Simulation summary

* Ga2AlN3 (space group C222): HSE06 theoretical band gap 3.8 eV; vs expt.: Ga2AlN3 (alloy, P63mc): band gap = 4.09 eV (film, photoluminescence peak)
* Mg2ScTiIr2Zn2 (space group P-4m2), on the lattice of Mg2TiVIr2Zn2: GGA-PBEsol elastic constant C33 208.2 GPa, elastic constant C44 103.0 GPa, Poisson's ratio (Hill average) 0.346, longitudinal speed of sound in a polycrystal 5.192 km/s, transverse speed of sound in a polycrystal 2.518 km/s, elastic Debye temperature 345.5 K
* GaPd<sub>6</sub> (space group R-3): r2SCAN+D3(BJ) (remark: doubtful: it includes the strain energy of another functional's geometry) formation energy -0.2 eV per atom
* N<sub>5</sub>Ti<sub>4</sub> (space group I4/m), sheared by +3.6% between the [110] and [001] axes: GGA-PBEsol reflectance at 589 nm 40.34 %, refractive index at 589 nm 3.082, extinction coefficient at 589 nm 2.001, refractive index at 193 nm 2.084, extinction coefficient at 193 nm 2.081